Q: What does PBE0@PBE give for LaMg2Te3F in #187?
A: The calculated bandgap energy is 3.34 eV.

Q: What does GW (G0W0@PBE) give for Mo2S3Se in #156 ([11-20] axis strained uniaxially by +0.5%)?
A: The calculated bandgap energy is 1.12 eV.
In experiments on Mo2S3Se (alloy, P63/mmc), the optical gap is 1.79 eV (1 layer, photoluminescence).

Q: What does DFT-PBE give for wurtzite BAs in #186 (+2.4% (0001) biaxial strain, out-of-plane dimension fixed)?
A: The calculated bandgap energy is 1.04 eV.
Experimentally, unstrained BAs (zincblende, F-43m) has a band gap of 1.82 eV.

Task: estimate the DFT-HSE06 result for rock-salt SnS in #225 (using the SnSe cell parameters).
Answer: calculated bandgap energy 0.28 eV
Experimentally, unstrained SnS (herzenbergite, Pnma) has a band gap of 1.1 eV (indirect).